Task: estimate the MS-PBEl result for tetracobalt nitride (space group Pm-3m) (uniaxial strain ε = -1% along [001]).
Answer: near-Fermi-level density of states (DOS, window half-width ≈ 0.2 eV) 0.796 states/eV per atom, spin polarisation near the Fermi level -71.25 % and largest local spin magnetic moment μ_spin 2.036 Bohr magnetons
Experiment gives Co4N (Pm-3m) an ordered moment of 1.48 μB (film, for Co, 300 K, XMCD).